Simulation summary

B1 NaF; LDA; mean atomic volume: 11.6 Å³ per atom; vs expt.: volume 12.49 Å³/atom (341 K, diffraction)
NiRhAl2 (P4/mmm); r²SCAN; heat of formation: -0.91 eV/atom
antifluorite Mg$_{2}$Si; GGA-PBE; mean atomic volume: 21.6 Å³ per atom; vs expt.: volume 21.34 Å³/atom (diffraction)
CuAu-ordered InGaP2 (P-4m2), -2% biaxial strain in the (001) plane; GGA-PBEsol; mean atomic volume: 22.2 Å³ per atom
ordered Hf$_{0.5}$Ti$_{0.5}$H$_{2}$ (P4/mmm); WC (remark: doubtful: it includes the strain energy of another functional's geometry); alloy formation enthalpy from the I4/mmm parent compounds TiH$_{2}$ and HfH$_{2}$: 2.649 meV atom⁻¹
rock salt HfN, at 1.5 gigapascals; r²SCAN; EPC constant λ: 0.953; mean free path of electrons at 300 K: 4.436 nm
ordered BeTe$_{0.25}$S$_{0.75}$ (P$\bar{4}$3m); rSCAN; calculated bandgap: 2.24 eV
Mg3Bi2 (P-3m1), on the lattice of Mg3Sb2; PET-OMAD-S (machine-learned potential); bulk elastic modulus: 53 GPa; vs expt.: unstrained Mg3Bi2 (trigonal CaAl2Si2-type, P-3m1): bulk modulus 37 GPa (300 K, equation of state fit to powder XRD)
VSe (P6$_{3}$/mmc); GGA-PBE (remark: not the ground state); DOS near E$_{F}$ (about ±0.2 eV): 0.752 states/eV per atom; mean magnitude of the group velocity on the Fermi surface: 2.729 10⁵ m/s; spin polarisation in the vicinity of the Fermi level: 51.72 %; largest atomic spin magnetic moment: 2.038 μB
TiAgGa$_{2}$ (P$\bar{6}$m2); vdW-DF2; DOS near E$_{F}$ (about ±0.2 eV): 0.556 states/eV per atom; mean magnitude of the group velocity on the Fermi surface: 3.622 10⁵ m/s
cubic perovskite KMgH$_{3}$, -0.75% uniaxial strain parallel to [111]; GGA-PBEsol; polycrystalline Poisson's ratio ν (Hill average): 0.151; polycrystalline longitudinal elastic wave velocity v$_{l}$: 6.872 km/s; speed of sound (shear waves, polycrystal): 4.405 km/s; Debye temperature from elastic constants: 621.8 K
HgAlGaS4 (I-4); PET-OMAD-S (machine-learned potential); heat of formation: -0.72 eV/atom
NiAs-type NiS; TPSS; calculated bandgap: 0.00 eV; vs expt.: band gap 0.15 eV (hexagonal NiAs-type, low-temperature phase, single crystal, optical reflectivity)
IrHg$_{2}$ (P4/mmm); LDA; DOS near E$_{F}$ (about ±0.2 eV): 0.450 states/eV per atom; modulus of rigidity (Hill average): 56.56 GPa; Hill-averaged Young's modulus: 149.9 GPa; second-order elastic constant C$_{11}$: 248.4 GPa; second-order elastic constant C$_{12}$: 43.21 GPa; second-order elastic constant C$_{13}$: 114.6 GPa
zinc blende AlP (F$\bar{4}$3m), -1.2% (001) biaxial strain; GGA-PBEsol; ρ$_{calc}$: 2.384 g cm⁻³; average nearest-neighbour interatomic distance: 2.358 Å; shortest P–X distance (X in the first shell): 2.358 Å; longest center-to-vertex distance in the P coordination polyhedron: 2.358 Å; (001) out-of-plane strain: 1.218 %; vs expt.: unstrained AlP (zincblende, F-43m): density 2.42 g/cm³ (298 K)
L12 TiPd$_{3}$, +1.6% uniaxial strain parallel to [001]; vdW-DF-cx; mean magnitude of the group velocity on the Fermi surface: 2.513 10⁵ m/s; energy relative to the unstrained structure: 2.123 meV atom⁻¹; uniaxial stress (tension positive): 2.995 GPa
cubic BaCl2 (Fm-3m), at 6 GPa; LDA; harmonic mean of the directional hole effective masses: 0.924 mₑ
L10 TiAl, +3% (001) biaxial strain; revPBE; mean atomic volume: 17.0 Å³ per atom
AlB2-type NbB$_{2}$ (P6/mmm), at 2 gigapascals; GGA-PBEsol (remark: without LO-TO splitting); highest-frequency Γ mode without LO–TO splitting: 826 1/cm
zinc blende CdS, at 1 gigapascals; PET-MAD-S 1.6 (machine-learned potential); isotropic average of the lattice thermal conductivity tensor at 300 K: 13.07 W/m·K; lattice thermal conductivity (κ$_{xx}$ + κ$_{yy}$ + κ$_{zz}$)/3 at 300 K with one isotope per element: 13.73 W/m·K; vs expt.: CdS (P63mc) at ambient pressure: thermal conductivity 0.2 W/(cm K) (300 K)
W$_{2}$PdB$_{2}$ (Immm); GGA-PBEsol; bulk elastic modulus: 317 GPa
BN (Fmm2), at 2 gigapascals; GFN1-xTB (tight binding); harmonic mean of the directional hole effective masses: 1.410 mₑ
sphalerite (ZnS), -1.5% (001) biaxial strain; PET-OMat-S (machine-learned potential); mean atomic volume: 19.9 Å³ per atom; vs expt.: unstrained ZnS (F-43m): volume 19.09 Å³/atom (diffraction)
ordered Mg$_{0.5}$Zn$_{0.5}$Se (P3m1); GGA-PBEsol; calculated direct band gap: 1.577 eV